Computed values

Q: What does SevenNet-0 (machine-learned potential) give for an ultrathin sheet of MgCdCl4 (remark: without LO-TO splitting)?
A: The ω_max(Γ) is 255 cm-1.

Q: What does r²SCAN give for tetragonal MnFeNi2 (P4/mmm, No. 123) (under biaxial strain of -2% in the (001) plane)?
A: The magnetic moment per atom is 0.00 μB/atom.

Task: estimate the r²SCAN+rVV10 result for Al3B4N7 (Cm) (at 2 GPa).
Answer: hole effective mass (harmonic mean over directions) 1.212 m_0

Q: What does PET-OMat-S (machine-learned potential) give for PbCd2SSe2 (Imm2) (remark: without LO-TO splitting)?
A: The ω_max(Γ) is 234 cm-1.

Q: What does PET-OMat-S (machine-learned potential) give for hcp Ag (P63/mmc)?
A: The V/N is 17.9 Å³/atom.
Measurements on it find a volume of 17.81 Å³/atom (diffraction).

Q: What does PBE give for tetragonal LiMg14FeO16 (P4/mmm, No. 123)?
A: The maximum site-projected spin moment is 4.159 μB.

Q: What does LDA give for monoclinic ScIn3N4 (Cm, No. 8)?
A: The crystallographic density Dx is 6.255 g/cc, the average nearest-neighbor distance is 2.109 angstrom, the unit-cell edge length a is 12.69 angstrom, the b is 3.503 angstrom, the unit-cell parameter c is 6.048 angstrom and the lattice angle β of the conventional cell is 118.4 °.

Task: estimate the PBE result for NiCu4Al2 (R3m) (+2.25% biaxial strain in the (0001) plane).
Answer: unit-cell edge length a 2.743 angstrom, unit-cell parameter c 42.29 angstrom, crystallographic density Dx 6.632 g/cc, average nearest-neighbor distance 2.540 angstrom, minimum distance from Ni to its nearest neighbors 2.456 angstrom and maximum distance from Ni to its first-shell neighbors 2.743 angstrom

Task: estimate the LDA result for alpha-As2Te3 (C2/m).
Answer: V/N 27.5 Å³/atom
In the lab, it shows a volume of 28.47 Å³/atom (diffraction).

Task: estimate the PBE result for Ni3Cu3Sn2 (R-3m) (at 7.5 GPa).
Answer: calculated band-gap energy 0.00 eV

Task: estimate the rigid-ion Morse (force field) result for Ba2TiSnO6 (P4/mmm) (-3% biaxial strain in the (110) plane, other dimensions held).
Answer: energy relative to the unstrained structure 31.70 meV atom⁻¹ and half-trace of the in-plane stress tensor (compression negative) -13.57 GPa

Q: What does PET-OMAD-S (machine-learned potential) give for CdZnTiSe4 (I-4) (+1.5% biaxial strain in the (001) plane)?
A: The V/N is 25.6 Å³/atom.

Q: What does r²SCAN give for an ultrathin sheet of GeSSe (using the SnSSe cell parameters) (remark: doubtful)?
A: The electron affinity (EA) is 5.86 eV.

Task: estimate the MACE-MPA-0 (machine-learned potential) result for tetragonal ZrSiO4 (zirconium orthosilicate) (P-4m2, No. 115).
Answer: V/N 10.6 Å³/atom
In experiments on ZrSiO4 (I41/amd), the volume is 10.93 Å³/atom (diffraction).

Task: estimate the optB88-vdW result for monoclinic AlB4N3As2 (Cm, No. 8).
Answer: calculated Eg (direct) 1.419 eV

Q: What does PET-OMAD-S (machine-learned potential) give for BiNbAs2I2 (Imm2)?
A: The incompressibility is 16 GPa.

Task: estimate the PBE+D3(BJ) result for CuSbPCl (P3m1) (-1.5% biaxial strain in the (0001) plane).
Answer: unit-cell edge length a 3.666 angstrom, unit-cell parameter c 6.888 angstrom, crystallographic density Dx 5.214 g/cc, average nearest-neighbor distance 2.528 angstrom, minimum distance from Sb to its nearest neighbors 2.622 angstrom and maximum distance from Sb to its first-shell neighbors 2.865 angstrom

Q: What does LDA give for hexagonal MoReTe4 (P-6m2, No. 187)?
A: The average DOS within approximately ±0.2 eV of the Fermi level is 0.633 states/eV per atom and the maximum site-projected spin moment is 0.002 μB.

Q: What does GW (G₀W₀@PBE) give for cubic perovskite strontium zirconium oxide?
A: The calculated Eg (direct) is 5.281 eV.

Task: estimate the MACE-MPA-0 (machine-learned potential) result for Lu2Si2O7 (Fd-3m) (+1% uniaxial strain along [110]).
Answer: energy relative to the unstrained structure 0.855 meV atom⁻¹ and uniaxial stress (+ tensile, − compressive) 2.745 GPa

Q: What does r²SCAN give for orthorhombic Rb2AgTaS4 (Fddd, No. 70) (using the Cs2AgTaS4 cell parameters)?
A: The calculated band-gap energy is 2.82 eV.

Task: estimate the LDA result for an ultrathin sheet of FeI2 (ferrous iodide).
Answer: work function φ 5.07 eV

Q: What does PBEsol give for corundum (aluminium oxide)?
A: The crystallographic density Dx is 3.954 g/cc, the average nearest-neighbor distance is 1.862 angstrom, the unit-cell edge length a is 4.775 angstrom, the unit-cell parameter c is 13.01 angstrom and the shortest Al nearest-neighbor distance is 1.862 angstrom.
In the lab, it shows a density of 3.99 g/cm³ (hexagonal, 298 K) and a = 4.75, c = 12.97 Å (corundum, 298 K).

Task: estimate the PET-OMat-S (machine-learned potential) result for Ca2HgSb (Fm-3m).
Answer: enthalpy of formation -0.73 eV atom⁻¹

Q: What does PBE give for cubic double perovskite barium magnesium tungstate (+1.6% (001) biaxial strain, out-of-plane dimension fixed)?
A: The calculated band-gap energy is 2.84 eV.

Q: What does PBE give for TlCd (P4/mmm)?
A: The average DOS within approximately ±0.4 eV of the Fermi level is 0.420 states/eV per atom.

Q: What does r²SCAN give for rhombohedral TaTiW5Mo (R3m, No. 160)?
A: The V/N is 16.1 Å³/atom.

Task: estimate the AM05 result for thenardite (anhydrous sodium sulfate).
Answer: calculated band-gap energy 5.44 eV

Task: estimate the PBE result for orthorhombic tin(II) selenide (Pnma, No. 62) (under +2.25% shear between [001] and [100]).
Answer: hole effective mass (harmonic mean over directions) 0.276 m_0
When unstrained SnSe (orthorhombic, Pnma) is measured, the hole mass is 0.15 m_e (density-of-states).

Task: estimate the PET-OMat-S (machine-learned potential) result for tetragonal Sr3HfMn2O9 (P4mm, No. 99).
Answer: lowest zone-centre optic mode frequency (negative when imaginary) -64.93 cm-1

Q: What does r²SCAN give for orthorhombic LaAlO3 (lanthanum aluminum oxide) (Imma, No. 74)?
A: The unit-cell edge length a is 5.355 angstrom, the b is 7.565 angstrom, the unit-cell parameter c is 5.370 angstrom, the crystallographic density Dx is 6.529 g/cc, the average nearest-neighbor distance is 2.020 angstrom and the minimum distance from O to its nearest neighbors is 1.901 angstrom.
In the lab, LaAlO3 (perovskite, R-3c) shows a density of 6.532 g/cm³ (from unit-cell volume).

Q: What does PBE0@PBE give for hexagonal BN (boron nitride) (P-6m2, No. 187)?
A: The calculated band-gap energy is 6.42 eV.
Measurements on it find an optical gap of 6.04 eV (deep-UV cryogenic micro-photoluminescence of the exciton).